Pb4S2SeTe (P4mm, tetragonal), +4.5% strain along the [100] axis, no transverse cell relaxation by rev-vdW-DF2 => elastic strain energy 13.80 meV/atom, uniaxial stress (+ tensile, − compressive) 3.082 GPa
Sn3HfO8 (P2, monoclinic) by MACE-MPA-0 (machine-learned potential) => formation energy from the elements -2.27 eV per atom
vanadium disulfide (R-3m, rhombohedral) by r²SCAN+rVV10 (remark: not the ground state; doubtful) => lowest q = 0 optical phonon frequency ν_opt (minus sign if imaginary) 231.2 1/cm
In5P2Sb3 (I-4m2, tetragonal) by TASK => calculated band gap 0.46 eV
HgZn3Se3Te (R3m) by DFT-PBEsol => compression modulus 56 GPa
gallium arsenide by DFT-PBEsol (remark: without LO-TO splitting) => highest-frequency Γ mode without LO–TO splitting 262 1/cm [expt.: highest zone-centre phonon = 269.1 cm⁻¹ (polycrystal, 295 K, micro-Raman)]
NiLaAs (P63/mmc, hexagonal) by DFT-HSE06 => mean density of states in a window of roughly ±0.2 eV centred on EF 0.146 states/eV per atom
Fr2BiP2 (Fmmm) by DFT-r2SCAN => mean atomic volume 43.7 Å^3/atom
molybdenum trioxide (P63, hexagonal), +1.2% isotropic strain within the (10-10) plane by DFT-PBEsol => mean atomic volume 12.4 Å^3/atom [expt.: unstrained MoO3 (Pnma): volume = 12.69 Å³/atom (diffraction)]
Al6SbAs5 (Cm, monoclinic) by DFT-r2SCAN (remark: doubtful: the gap is so narrow that the bands may be inverted) => electron effective mass m* 0.20 m_e
Hg2STe (P3m1) by optB88-vdW => lowest q = 0 optical phonon frequency ν_opt (minus sign if imaginary) 10.76 1/cm
Ta2HfN (P4/nmm, tetragonal) by DFT-HSE06 => mean atomic volume 15.1 Å^3/atom
Sn2Ru (I4/mcm, tetragonal), -2% isotropic strain within the (110) plane by DFT-PBEsol => lowest q = 0 optical phonon frequency ν_opt (minus sign if imaginary) 39.00 1/cm
WCdBa2O6 (I4/m, tetragonal), under 2 GPa pressure by DFT-HSE06 => volume strain εV -1.463 %
Zn2HgCd3Se6 (P3m1, trigonal) by DFT-PBEsol => elastic stiffness constant C33 95.39 GPa, elastic stiffness constant C44 15.53 GPa, νH 0.352, polycrystalline longitudinal sound velocity 3.606 km/s, transverse wave speed cT in a polycrystalline solid 1.721 km/s, Debye temperature from elastic constants 193.9 K
MgSr2Se3 (Immm, orthorhombic) by DFT-HSE06 => calculated band gap 3.01 eV
PbY2CdO6 (R3, rhombohedral) by DFT-PBEsol => elastic stiffness constant C33 152.9 GPa, elastic stiffness constant C44 45.86 GPa, νH 0.343, polycrystalline longitudinal sound velocity 5.278 km/s, transverse wave speed cT in a polycrystalline solid 2.581 km/s, Debye temperature from elastic constants 356.4 K
PbSrBa2S4 (P2/m, monoclinic) by vdW-DF-cx => formation energy from the elements -2.03 eV per atom
InMoO4 (Cmmm, orthorhombic) by DFT-PBEsol => lowest q = 0 optical phonon frequency ν_opt (minus sign if imaginary) -28.12 1/cm
CuZr2As4 (P-4m2, tetragonal), +0.75% isotropic strain within the (001) plane by r²SCAN+SOC => mean density of states in a window of roughly ±0.2 eV centred on EF 0.216 states/eV per atom, elastic strain energy 0.961 meV/atom, mean in-plane normal stress in the tension-positive convention 1.246 GPa
TaTi3 (I4/mmm) by DFT-r2SCAN => formation energy from the elements 0.10 eV per atom
Pb3Si11 (I-4m2) by DFT-PBEsol => mean atomic volume 23.5 Å^3/atom
Pb2ZnMgAs4 (I-4, tetragonal) by PBEsol+D3(BJ) => lowest q = 0 optical phonon frequency ν_opt (minus sign if imaginary) 32.10 1/cm
WAgPtNi (I-4m2) by DFT-r2SCAN => basal-plane resistivity due to electron-phonon scattering at 300 K 27.83 micro-ohm cm, phonon-limited resistivity along the c axis at 300 K 102.8 micro-ohm cm, λ 0.444, electronic MFP λe (T = 300 K) 3.517 nm
AuCaAs (P-6m2, hexagonal), under uniaxial strain of +1.5% in the [1-100] direction by DFT-PBEsol (remark: without LO-TO splitting) => highest-frequency Γ mode without LO–TO splitting 192 1/cm
Al4N3P (P3m1) by DFT-PBEsol => mean density of states in a window of roughly ±0.2 eV centred on EF 0.075 states/eV per atom, modulus of rigidity (Hill average) 74.30 GPa, E_Hill 191.5 GPa, elastic stiffness constant C11 255.6 GPa, elastic stiffness constant C12 93.57 GPa, elastic stiffness constant C13 95.56 GPa
silica (C2, monoclinic), -2.4% isotropic strain within the (010) plane by DFT-HSE06 (remark: without LO-TO splitting) => highest-frequency Γ mode without LO–TO splitting 1241 1/cm [expt.: unstrained SiO2 (rutile (stishovite), P42/mnm): highest zone-centre phonon = 967 cm⁻¹ (Raman scattering)]
HfYGe (P4/nmm, tetragonal) by DFT-HSE06 => mean density of states in a window of roughly ±0.2 eV centred on EF 0.531 states/eV per atom, modulus of rigidity (Hill average) 54.03 GPa, E_Hill 135.7 GPa, elastic stiffness constant C11 157.5 GPa, elastic stiffness constant C12 79.10 GPa, elastic stiffness constant C13 44.34 GPa
Ba3PdO4 (I4/mmm) by DFT-HSE06 => calculated smallest direct gap 3.629 eV
Au2CuY (I4/mmm, tetragonal) by MACE-MPA-0 (machine-learned potential) (remark: without LO-TO splitting) => highest-frequency Γ mode without LO–TO splitting 157 1/cm
AlAuS2 (Ibam, orthorhombic) by r²SCAN+D3(BJ) => electron effective mass m* 0.33 m_e
yttrium niobate (P2/c, monoclinic) by WC (remark: doubtful: it includes the strain energy of another functional's geometry) => formation energy from the elements -3.42 eV per atom